formula	symmetry	system	measured	theory	remark	result
CaBiS2Br	C2/m	+2% equibiaxial strain in (010)	-	r2SCAN meta-GGA	-	static dielectric constant ε_0 18.3
L12 FePd3	Pm-3m	external pressure of 2.5 GPa	FePd3 (Pm-3m) at ambient pressure: saturation moment per atom = 1.1 μB (magnetic induction)	DFT (PBEsol)	-	magnetization M 1.08 μ_B/atom
copper gallium sulfide (CuGaS2)	R-3m	-	CuGaS2 (chalcopyrite, I-42d): band gap = 2.38 eV (298 K)	DFT-LDA	-	calculated band gap 0.39 eV
Co-Ni-Cu compound CoNiCu2	I-4m2	-	-	HSE06 hybrid DFT	doubtful: the cells may be in different spin or electronic states, so their differences needn't come from the stated change	volume per atom 12.1 Å^3/atom